## Ca3CdZnAs2S2 (R3m)
HSE06 results
calculated direct band gap: 1.76 eV
calculated energy gap including spin-orbit interaction: 1.51 eV

## KIn3C2 (#71)
r²SCAN results
formation energy per atom: -0.14 eV/atom

## D024 ThPd3
r²SCAN results
cell volume per atom: 18.5 Å³/atom

## RuIrF6 (#148)
r²SCAN results
mass per unit volume: 6.94 g cm⁻³
energy above the lowest-energy combination of other phases: 20 meV atom⁻¹
cohesive energy: 4.03 eV/atom

## BiTe (#12)
r²SCAN results
cell volume per atom: 36.2 Å³/atom
observed: BiTe (P-3m1): volume = 33.94 Å³/atom (diffraction)

## Mn13Ge2I24 (#147)
r2SCANh results
calculated band gap Eg: 2.03 eV

## LiZnAsO4 (#62)
r²SCAN results
cell volume per atom: 10.9 Å³/atom

## RuOs3P8 (P2/m)
an optimally tuned hybrid (PBE-based, with a spin-orbit correction) results
calculated Eg,dir − Eg,fund (OT hybrid functional): 0.27 eV

## Ca2HfO4(001) slab (#61)
G₀W₀@r2SCAN, with the vacuum from r2SCAN results
depth of the G0W0 conduction band minimum below the vacuum level at the most stable surface: -0.70 eV
G0W0 ionization potential of the most stable surface: 6.23 eV

## NaNbN2 (#155), He_i
r²SCAN results
binding energy Eb of one inserted He atom: -0.06 eV
relaxation volume Ω_rel of an interstitial helium atom: 1.0 Å^3
difference in total cell magnetic moment (with minus without one interstitial He atom): 0.00 μ_B

## VO(NO3)3 (#14)
G₀W₀@r2SCAN, before the exciton results
calculated Eg (G0W0, no excitonic correction): 6.28 eV

## Zn2NiO4 (P4122)
r²SCAN results
cell volume per atom: 10.0 Å³/atom

## VW6MnZn8Al16 (Pm)
r2SCAN+rVV10 results
bulk modulus K: 153 GPa

## Zr2AlN (#194), compare: mixture
RPBE against the same mixture relaxed again results
ΔE_RPBE vs. competing-phase mixture: 24 meV atom⁻¹

## γ′-V2O5 (Pnma)
r²SCAN results
G: 21 GPa
Young's modulus of elasticity: 52 GPa

## RhPt4Cu2(0001) slab (#166), slab: large
learned potential, on a structure that it relaxed and DFT didn't results
OH adsorption energy from a machine learning potential (structure relaxed with that potential, not DFT): 1.47 eV
OOH adsorption energy from a machine learning potential (structure relaxed with that potential, not DFT): 4.82 eV
MLIP adsorption energy difference (OH minus OOH) on an MLIP-relaxed structure without DFT relaxation: -3.35 eV